| Crystal | Space group | System | Theory | Remark | Result | experimental value |
|---|---|---|---|---|---|---|
| orthorhombic C | Fmmm | [010]–[001] shear strain: +1.5% | GFN1-xTB (tight binding) | without LO-TO splitting | highest optical phonon frequency at Γ 1501 cm⁻¹ | C (Fmmm): highest zone-centre phonon = 1584 cm⁻¹ (nanostructure, Raman) |
| C15 ScIr2 | Fd-3m | -0.8% biaxial strain in the (110) plane | GGA-PBE | - | average volume per atom 16.8 Å^3/atom | unstrained ScIr2 (Fd-3m): volume = 16.53 Å³/atom (diffraction) |
| MgZn2Te3 | Pmm2 | - | r²SCAN | - | computed direct band gap 1.990 eV | - |
| rhombohedral C1 Hf4 N4 Ti1 | R3m | +1.5% strain applied along the [112̄0] axis | GGA-PBE | - | unit-cell parameter a 3.196 Å; cell length c 38.75 Å; crystal density 11.95 g/cm^3; average nearest-neighbor distance 2.231 Å; shortest C nearest-neighbour distance 2.184 Å; longest C bond length in the first coordination shell 2.255 Å | - |
| PtAu | R-3m | - | AM05 | - | density of states within about 0.2 eV of the Fermi energy 0.601 states/eV per atom; average Fermi velocity 6.345 10⁵ m/s | - |
| cubic Al8 Ga8 Gd6 Pd7 | Fm3̄m | - | PBE+U | - | net magnetic moment μ 1.57 μ_B/atom | - |
| trigonal ordered GaSe₀.₇₅S₀.₂₅ | P3m1 | -4.5% (0001) biaxial strain, out-of-plane dimension fixed | DFT-LDA | - | computed band gap 1.31 eV | - |
| CsCl-type CsBr | Pm-3m | - | GGA-PBE | - | bulk modulus K 12 GPa | bulk modulus = 15.93 GPa (CsCl structure, 298 K, from single-crystal elastic constants) |
| hexagonal Co1 Pd1 | P6̄m2 | +1.2% strain applied along the [112̄0] axis | GGA-PBEsol | - | mean transverse strain ε_trans -0.367 % | - |
| hexagonal Co1 Cu1 | P6̄m2 | - | EAM (force field) | - | Voigt–Reuss–Hill shear modulus 60.99 GPa; VRH Young's modulus 159.9 GPa; second-order elastic constant C11 236.3 GPa; second-order elastic constant C12 120.5 GPa; second-order elastic constant C13 71.93 GPa; second-order elastic constant C33 267.8 GPa | - |
| hexagonal Ca1 Li1 Sn1 | P6̄m2 | - | PET-OMat-S (machine-learned potential) | - | average volume per atom 25.3 Å^3/atom | - |
| tetragonal Co1 Pd1 Ru2 Si8 | P4mm | - | MACE-MPA-0 (machine-learned potential) | without LO-TO splitting | highest optical phonon frequency at Γ 366 cm⁻¹ | - |
| trigonal ordered Hf₀.₂Ti₀.₈Se₂ | P3̄m1 | +1.5% strain applied along the [11̄00] axis | LDA (VWN) | - | computed band gap 0.00 eV | - |
| rhombohedral Cl3 Sc1 | R3̄ | +4.5% equibiaxial strain in (0001) | r2SCAN+rVV10 | - | orientationally averaged effective hole mass (harmonic average) 1.300 m_e; strain energy per atom 18.96 meV per atom; average in-plane stress (tensile positive) 2.485 GPa | - |
| 3C-AlN | - | +1.5% strain applied along the [111] axis | MEAM (force field) | - | average volume per atom 10.5 Å^3/atom | unstrained AlN (P63mc): volume = 10.43 Å³/atom (diffraction) |
| tetragonal Au1 Cl1 | P4₂/ncm | - | PET-MAD-S 1.6+D3(BJ) (machine-learned potential) | - | bulk modulus K 15 GPa | - |